GaAlO3 in R3c, No. 161 / PBE (remark: without LO-TO splitting) / top optical phonon: 684 cm-1
MgCdZn2O4 in Pmm2, No. 25, (100) in-plane biaxial strain of -3% / HSE06@PBE / theoretical smallest direct gap: 2.521 eV
BiNb2Ge2Sb in P4mm, No. 99 / PET-MAD-S 1.6 (machine-learned potential) / lowest optical phonon at the zone centre (negative if imaginary): 95.50 cm⁻¹
Bi2RuFeO6 in R3, No. 146, (0001) in-plane biaxial strain of -2.4% / PBE (remark: not the ground state) / volume: 13 Å³/atom
Hf4Ni7Ge6 in Im-3m, +1.5% biaxial strain in the (001) plane / r2SCAN / density of states within about 0.4 eV of the Fermi level: 0.718 states/eV per atom / energy relative to the unstrained cell: 4.515 meV/atom / mean in-plane stress, positive in tension: 3.441 GPa
CuCaAlAs2 in Pmmm, No. 47 / PBE+SOC / theoretical band gap: 0.0 eV
Y3GaO6 in Cmc21, +1% uniaxial strain along [001], other dimensions held / PBEsol / theoretical smallest direct gap: 3.877 eV; vs experimental value: unstrained Y3GaO6 (Cmc21): band gap 5.49 eV (powder, UV-visible absorption)
Zn2PI, ultrathin sheet / PBEsol / mean distance to the nearest neighbour: 2.395 Å / height between the outermost atoms: 3.814 Å / lattice constant a: 4.013 Å / mean distance from the I site to its 3 nearest neighbours: 2.760 Å